Computed values

Calculations on V2In (space group I4/mmm) with DFT (PBEsol) yield a volume of 15.5 Å³/atom.

With r2SCAN+D3(BJ), we obtain for LiTeF6 (space group Fm-3m) a volume of 15.4 Å³/atom.

Calculations on rhombohedral SrCaTe<sub>2</sub> (space group R-3m, #166) with r2SCAN meta-GGA yield a volume of 35.1 Å³/atom.

With DFT (PBEsol), we obtain for ZrGeO4 (space group Cmmm) (-1.5% uniaxial strain along [100]) a volume of 11.0 Å³/atom. As measured, unstrained ZrGeO4 (I41/a) has a volume of 10.41 Å³/atom (diffraction).

Calculations on tetragonal LiCa<sub>2</sub>PSe (space group P4/mmm, #123) with PET-OMat-S (machine-learned potential) yield a volume of 26.4 Å³/atom.

With DFT (PBEsol), we obtain for wurtzite BP a volume of 11.5 Å³/atom. Measurements on BP (F-43m) find a volume of 11.77 Å³/atom (diffraction).

Calculations on LiRhTe2 (space group R-3m) with PET-MAD-S 1.6 (machine-learned potential) yield a volume of 22.6 Å³/atom.

With DFT (PBEsol), we obtain for cubic MgZnY<sub>4</sub>O<sub>8</sub> (space group F-43m, #216) a volume of 14.1 Å³/atom.